Calculated properties

* LuPd3 [Pm-3m]: MS2 lattice constant a 4.029 Å; vs lab value: a = 4.029 Å (diffraction)